Simulation summary

distorted perovskite calcium hafnium sulfide, (100) slab, 3.5-Å-thick slab
functional: HSE06
calculated smallest direct gap: 1.430 eV

Cd3Mg2Te5 [Imm2, orthorhombic], (100) slab, 6.9-Å-thick slab
functional: r2SCAN
calculated smallest direct gap: 2.340 eV
expt.: Cd0.6Mg0.4Te (alloy, F-43m): band gap = 2.35 eV (film, 5 K)

Cu2GeS3 [Cmc21]
functional: PBEsol
calculated smallest direct gap: 0.357 eV
expt.: Cu2GeS3 (Cc): band gap = 1.59 eV (exciton photoluminescence)

AlGa4InSb6 [Cm, monoclinic], (010) slab, 6.5-Å-thick slab
functional: HISS+SOC
calculated smallest direct gap: 1.728 eV

RbCsTe3 [Cmc21, orthorhombic], (110) slab, 13.7-Å-thick slab
functional: HSE06
calculated smallest direct gap: 1.570 eV

PbZnTe2 [R3m], sheet, 2 layers
functional: N12
calculated smallest direct gap: 1.098 eV

AlAsSiS [P3m1, trigonal]
functional: HSEsol
calculated smallest direct gap: 2.780 eV
hole mass (harmonic mean over directions): 0.526 m_e

SrTeF6 [C2/m, monoclinic]
functional: TASK
calculated smallest direct gap: 5.761 eV